A (001) film of Rb2CaH4 (about 15 Å thick, with F for the outermost H) was studied in HSE06 hybrid DFT, where its computed smallest direct gap equals 4.101 eV.

Within DFT (PBEsol), the (11-20) surface of MgZnSSe [R3m] (8.0 Å film) is found to have a computed smallest direct gap of 2.436 eV.

Within HSE06@PBE, the (1 1 0) gallium monophosphide surface (film thickness 9.6 Å) is found to have a computed smallest direct gap of 2.377 eV. As measured, bulk GaP (F-43m) has a smallest direct gap of 2.88 eV (0 K, optical absorption).

Within DFT (PBEsol), SrIn2SbP [P63mc] is found to have a computed smallest direct gap of 0.350 eV.

Within HSE06 hybrid DFT, the (0 1 0) SnGeSi4 surface [Cm] (4.0-Å-thick slab passivated with hydrogen) is found to have a computed smallest direct gap of 2.824 eV.

Within HSE06@PBE, the (11-20) GaAlAsSb surface [R3m] (film thickness 4.2 Å) is found to have a computed smallest direct gap of 2.140 eV.

the (0 0 1) stannic selenide surface [Fd-3m] (film thickness 8.3 Å) was studied in PBEsol+D3(BJ), where its computed smallest direct gap equals 0.300 eV. As measured, bulk SnSe2 (CdI2 type, P-3m1) has a smallest direct gap of 1.62 eV (single crystal, 300 K, forbidden direct transitions, optical absorption edge).

GaAlS3 [C2/m] was studied in HSE06@PBE, where its computed smallest direct gap equals 2.640 eV.

Within HSE06@PBE, the (1 0 0) In3Ga2AlP6 surface [C2] (film thickness 18.0 Å) is found to have a computed smallest direct gap of 1.859 eV.

Within HSE06 hybrid DFT, a sheet of MgZnCl4 [P2/m] (2 layers) is found to have a computed smallest direct gap of 6.126 eV.

Within HSE06@PBE, ordered Ge0.5Si0.5O2 [Pc] is found to have a computed smallest direct gap of 6.626 eV.

Within HSE06@PBE, germanium monophosphide [C2/m] is found to have a computed smallest direct gap of 0.796 eV. Measurements on it find a band gap of 0.9 eV.